Simulation summary

## GaTlTe2 (space group I4/mcm)
DFT (r2SCAN) results
atomic volume: 31.8 Å^3/atom
expt.: volume = 30.48 Å³/atom (diffraction)

## CuInSSe (space group P3m1), (11-20) surface, 4.0 Å film
DFT-PBEsol results
calculated VBM–CBM gap: 1.07 eV
expt.: bulk CuInSSe (alloy, I-42d): band gap = 1.2 eV

## 2H-GaS, sheet, 1-layer-thick film
PET-OMAD-S+D3(BJ) (machine-learned potential) results
cleaving energy: 0.44 J/m2

## Zn2K9Cs3Se8 (space group Cm)
DFT-PBE results
remark: doubtful
directionally averaged hole effective mass (harmonic mean): 2.526 m_0